Relaxed structures from a DFT study of Ni on Ga's site in GaAs (F-43m)

They can include metastable forms and reference structures, such as a clean host or a free molecule. Learned potentials proposed many of the starting structures, and made any amorphous part.

A periodic cell (As27Ga26Ni, charge +1, net moment 2 μB), relaxed in DD-RSH-CAM:
54
Lattice="-8.502 0 8.502 0 8.502 8.502 -8.502 8.502 0" pbc="T T T"
Ga -2.846 0.049 2.846
Ga -5.676 2.865 2.827
Ga -8.521 5.681 2.852
As -7.083 7.089 4.245
As -4.252 4.255 4.25
As -9.911 9.928 4.256
Ga -5.656 0.049 5.655
Ga -8.528 2.823 5.704
Ga -2.828 2.866 5.673
Ga -11.328 5.679 5.677
Ga -5.67 5.691 5.668
Ga -8.498 8.513 5.666
As -7.083 4.241 7.083
As -9.913 7.087 7.091
As -4.246 7.088 7.082
As -12.748 9.928 7.093
As -7.084 9.921 7.085
As -9.913 12.768 7.09
Ga -11.3 2.824 8.479
Ga -5.701 2.827 8.525
Ga -14.153 5.681 8.486
Ga -8.501 5.671 8.502
Ga -2.85 5.683 8.518
Ga -11.338 8.513 8.506
Ga -5.666 8.512 8.498
Ga -8.502 11.353 8.502
Ni -8.497 16.873 8.505
As -9.92 4.242 9.921
As -12.759 7.089 9.922
As -7.089 7.086 9.915
As -15.64 9.86 9.865
As -9.919 9.921 9.92
As -4.256 9.928 9.912
As -12.77 12.729 9.919
As -7.091 12.768 9.913
As -9.976 15.553 9.977
Ga -8.476 2.827 11.303
Ga -11.336 5.691 11.335
Ga -5.674 5.681 11.329
Ga -8.506 8.512 11.338
Ga -14.193 8.556 11.314
Ga -11.342 11.346 11.345
As -7.093 9.928 12.748
As -15.585 12.73 12.736
As -9.922 7.087 12.759
As -12.75 9.901 12.755
As -9.917 12.73 12.773
As -12.751 15.575 12.754
Ga -8.484 5.682 14.152
Ga -11.31 8.554 14.195
Ga -14.161 11.346 14.164
As -15.528 15.552 15.528
As -9.861 9.856 15.645
As -12.732 12.729 15.59

A periodic cell (As27Ga26Ni, net moment 1 μB), relaxed in DD-RSH-CAM:
54
Lattice="-8.502 0 8.502 0 8.502 8.502 -8.502 8.502 0" pbc="T T T"
Ga -2.808 0.002 2.809
As -9.908 9.914 4.247
As -4.25 4.239 4.252
As -7.077 7.075 4.253
Ga -5.693 0.002 5.694
Ga -11.338 5.676 5.667
Ga -5.677 5.656 5.678
Ga -8.494 8.5 5.667
Ga -11.33 11.335 5.673
As -7.089 4.218 7.091
As -9.914 7.08 7.089
As -4.25 7.075 7.079
As -12.756 9.915 7.094
As -7.08 9.92 7.083
As -9.917 12.756 7.086
Ni -8.511 0.093 8.495
Ga -8.502 5.653 8.502
Ga -11.338 8.5 8.509
Ga -5.664 8.5 8.496
Ga -14.177 11.325 8.541
Ga -8.501 11.343 8.503
Ga -11.317 14.197 8.519
As -9.912 4.218 9.916
As -12.75 7.075 9.928
As -7.088 7.081 9.915
As -15.564 9.886 9.943
As -9.922 9.92 9.922
As -4.246 9.915 9.912
As -12.747 12.759 9.914
As -7.084 12.756 9.92
As -9.884 15.598 9.89
Ga -11.325 5.657 11.328
Ga -5.664 5.677 11.338
Ga -14.159 8.514 11.347
Ga -8.509 8.501 11.339
Ga -16.963 11.326 11.33
Ga -11.34 11.345 11.341
Ga -5.673 11.334 11.332
Ga -8.518 14.195 11.322
As -9.914 12.761 12.747
As -9.924 7.075 12.755
As -12.753 9.911 12.753
As -7.094 9.915 12.759
As -15.59 12.759 12.759
As -12.752 15.6 12.754
Ga -11.347 8.514 14.158
Ga -14.164 11.345 14.166
Ga -8.54 11.332 14.172
Ga -16.985 14.197 14.188
As -9.951 9.904 15.553
As -12.759 12.761 15.594
As -15.616 15.598 15.623
Ga -11.333 11.331 16.967
Ga -14.185 14.195 16.99
